{"formula": "rutile GeO2", "sg": "P42/mnm", "xc": "HSE06@PBE", "computed energy gap [eV]": 3.0, "measured": "band gap = 4.6 eV (rutile)"}
{"formula": "(11-20) ScGaN2 surface", "sg": "P3m1", "case": "6.7 Å thick film", "xc": "PW91", "computed energy gap [eV]": 2.0}
{"formula": "BN", "sg": "P-6m2", "xc": "HSE06@PBE", "computed energy gap [eV]": 5.7, "measured": "optical gap = 6.04 eV (deep-UV cryogenic micro-photoluminescence of the exciton)"}
{"formula": "Ag", "case": "(0001) film, about 7 Å thick", "xc": "PBE+D4", "computed energy gap [eV]": 0.0}
{"formula": "RbLaO2", "sg": "R-3m", "case": "(11-20) surface, 5.6 Å film", "xc": "HSE06@PBE", "computed energy gap [eV]": 2.7}
{"formula": "GaAlP2", "case": "(11-20)-oriented film, ≈8-Å-thick layer, film plane {110} in the underlying cubic frame, outermost P exchanged for N", "xc": "GLLB-SC", "computed energy gap [eV]": 1.2}
{"formula": "(001) SnGeO4 surface", "sg": "P21/c", "case": "7.4 Å thick film", "xc": "HSE06@PBE", "computed energy gap [eV]": 2.3}
{"formula": "K2WO4", "sg": "C2/m", "xc": "HSE06@PBE", "computed energy gap [eV]": 6.2}
{"formula": "Ge2SeTe", "sg": "P21/m", "xc": "DFT-PBEsol", "computed energy gap [eV]": 0.5}
{"formula": "(110) TaZrCN surface", "sg": "P4/mmm", "case": "9.0 Å thick film", "xc": "DFT-PBE", "computed energy gap [eV]": 0.0}
{"formula": "Ga2PSb", "sg": "Pmn21", "case": "(100) surface, 8.3 Å film", "xc": "DFT-PBE", "computed energy gap [eV]": 1.3}
{"formula": "Li4H3O3Cl", "sg": "P21/m", "xc": "DFT-PBEsol", "computed energy gap [eV]": 4.7}